Computed values

Li4SrSe2Br2 (space group P4/mmm) / DFT (PBE) / shear modulus (Hill average): 10.70 GPa / Young's modulus (Hill average): 27.99 GPa / elastic constant C11: 45.32 GPa / elastic constant C12: 14.41 GPa / elastic constant C13: 14.82 GPa
AuIn2 (space group R3m), -0.75% uniaxial strain along [0001] / DFT (PBE) / density of states within about 0.2 eV of the Fermi level: 0.440 states/eV per atom / mean Fermi velocity: 10.68 10⁵ m/s / energy relative to the unstrained cell: 0.149 meV/atom / uniaxial stress, positive in tension: -0.259 GPa
hexagonal ordered GaSe0.5S0.5 (space group P63mc, #186), -1.5% biaxial strain parallel to (0001) / PBE+D3(BJ) / volume: 22 Å³ per atom
hexagonal ScZn3C2 (space group P6/mmm, #191) / DFT (PBE) / formation energy: 0.7 eV per atom
tetragonal KNiO2 (space group I-42d, #122) / DFT (PBE) (remark: doubtful) / lattice constant c: 7.561 Å
trigonal ordered ZnSe0.5Te0.5 (space group P3m1, #156) / Stillinger-Weber (force field) / elastic constant C44: 28.31 GPa / Poisson's ratio (Hill average): 0.316 / longitudinal speed of sound in a polycrystal: 4.724 km/s / transverse speed of sound in a polycrystal: 2.449 km/s / elastic Debye temperature: 276.7 K
orthorhombic CdZnSSe (space group Pmm2, #25), under uniaxial strain of -1.6% in the [001] direction / PET-MAD-S 1.6 (machine-learned potential) / volume: 24 Å³ per atom
HgCdSTe (space group P3m1) / Stillinger-Weber (force field) / shear modulus (Hill average): 21.06 GPa / Young's modulus (Hill average): 55.11 GPa / elastic constant C11: 70.66 GPa / elastic constant C12: 31.50 GPa / elastic constant C13: 34.75 GPa / elastic constant C33: 91.52 GPa
monoclinic Cd2Zn2STe3 (space group Cm, #8) / PBE0@PBE / theoretical smallest direct gap: 2.023 eV
corundum-type rhodium(III) oxide, +2% biaxial strain parallel to (0001) / DFT (PBEsol) / volume: 11 Å³ per atom
orthorhombic Co2NiAg (space group Pmm2, #25) / DFT (PBE) / density of states within about 0.2 eV of the Fermi level: 1.122 states/eV per atom / mean Fermi velocity: 2.456 10⁵ m/s / spin polarisation near the Fermi level: -69.43 % / largest spin moment on one atom: 1.761 μB
orthorhombic IrPtGe2 (space group Pmc21, #26), -2.4% biaxial strain parallel to (010) / DFT (PBE) / density of states within about 0.2 eV of the Fermi level: 0.160 states/eV per atom / energy relative to the unstrained cell: 17.39 meV/atom / mean in-plane stress, positive in tension: -7.175 GPa
tetragonal tin(II) bromide iodide (SnIBr) (space group P4/nmm, #129) / DFT (PBE) / formation energy: -0.6 eV per atom
tetragonal TaVSe5 (space group I4mm, #107) / PBE+U / density of states within about 0.2 eV of the Fermi level: 0.552 states/eV per atom / spin polarisation near the Fermi level: 46.39 % / largest spin moment on one atom: 1.852 μB
bcc Fe (space group Im-3m) / DFT-LDA / magnetic moment: 2.0 μB per atom; vs measured: saturation moment per atom = 2.22 μB (magnetization)
monoclinic Y2TaNbO8 (space group C2, #5), +1.2% biaxial strain parallel to (010) / DFT (PBEsol) / hole mass (harmonic mean over directions): 1.775 m_e / energy relative to the unstrained cell: 3.537 meV/atom / mean in-plane stress, positive in tension: 4.121 GPa